Computed values

Formula; Space group; Method; Result; measured
2H-WSe2; P63/mmc; r2SCAN; "electron DOS mass 1.95 m₀; electron effective mass in the lightest direction 0.58 m₀; electron effective mass in the heaviest direction 0.59 m₀; vertical energy gap from the conduction band edge to the next band up 0.65 eV; hole DOS mass 0.93 m₀; m_h* along the lightest direction 0.89 m₀"; WSe2 (monolayer, P63/mmc): hole mass = 0.45 m_e (monolayer, temperature dependence of Shubnikov-de Haas oscillation amplitude)
LiAl3CO3; Cmc21; r2SCAN; "electron DOS mass 0.39 m₀; electron effective mass in the lightest direction 0.39 m₀; electron effective mass in the heaviest direction 0.41 m₀; vertical energy gap from the conduction band edge to the next band up 1.72 eV; hole DOS mass 5.85 m₀; m_h* along the lightest direction 2.04 m₀"; -
Li3YN2; P-3m1; r2SCAN; "electron DOS mass 1.24 m₀; electron effective mass in the lightest direction 0.44 m₀; electron effective mass in the heaviest direction 0.74 m₀; vertical energy gap from the conduction band edge to the next band up 4.01 eV; hole DOS mass 2.20 m₀; m_h* along the lightest direction 0.41 m₀"; -
Hf2Se3S3; Pm; r2SCAN+D4; "electron DOS mass 1.76 m₀; smallest splitting between the lowest and next conduction bands near the conduction band minimum 0.48 eV; electron effective mass in the lightest direction 0.10 m₀; electron effective mass in the heaviest direction 34.31 m₀; vertical energy gap from the conduction band edge to the next band up 0.52 eV; hole DOS mass 3.80 m₀"; -
CaZn2AsP; Pnma; r2SCAN; "electron DOS mass 0.63 m₀; electron effective mass in the lightest direction 0.33 m₀; electron effective mass in the heaviest direction 0.38 m₀; vertical energy gap from the conduction band edge to the next band up 0.00 eV; hole DOS mass 0.81 m₀; m_h* along the lightest direction 0.16 m₀"; -
Ag4I3Br; Pm-3m; r2SCAN+rVV10; "electron DOS mass 0.29 m₀; electron effective mass in the lightest direction 0.29 m₀; electron effective mass in the heaviest direction 0.29 m₀; vertical energy gap from the conduction band edge to the next band up 0.51 eV; hole DOS mass 1.51 m₀; m_h* along the lightest direction 0.49 m₀"; -
Zr2N2Se; P63/mmc; r2SCAN; "electron DOS mass 0.72 m₀; electron effective mass in the lightest direction 0.35 m₀; electron effective mass in the heaviest direction 0.78 m₀; vertical energy gap from the conduction band edge to the next band up 0.74 eV; hole DOS mass 0.49 m₀; m_h* along the lightest direction 0.36 m₀"; -
strontium zinc tungstate; I4/m; r2SCAN; "electron DOS mass 3.92 m₀; electron effective mass in the lightest direction 1.41 m₀; electron effective mass in the heaviest direction 2.65 m₀; vertical energy gap from the conduction band edge to the next band up 0.66 eV; hole DOS mass 6.05 m₀; m_h* along the lightest direction 0.90 m₀"; -